r²SCAN+rVV10 predicts that CuGaSiTe4 (I-4) has a net spin moment of 0.0 μB per atom.

r2SCAN meta-GGA gives BaHf2Pd2 (I4/mmm) (no spin) a crystallographic density Dx of 10.34 g/cm^3, a cohesive energy of 5.08 eV per atom and a N(EF) of 0.62 per eV per atom.

r²SCAN+rVV10 gives the (310) surface of alpha-CsPbI3 (Pm-3m) (remark: perhaps lowered by a distortion) a surface energy σ of 0.2 J/m2.

r2SCAN meta-GGA gives tetragonal CaHf₂Pt₂ (I4/mmm, no. 139) (NM calculation) a calculated VBM–CBM gap of 0.0 eV.

HSE06 hybrid DFT predicts that orthorhombic CsCaAs (Pnma, no. 62) has a calculated lowest direct bandgap of 2.34 eV.

When TiS2 (P-3m1) is measured, the volume is 18.96 Å³/atom (diffraction). rev-vdW-DF2 gives 1T-titanium disulfide a volume per atom of 19 Å^3/atom.

r²SCAN+rVV10 predicts that LiLaSnSb (P4/nmm) has an E_f of -0.9 eV per atom.

r2SCAN meta-GGA predicts that cubic Y₃InO₆ (Ia3̄, no. 206) has an E_f of -3.3 eV per atom.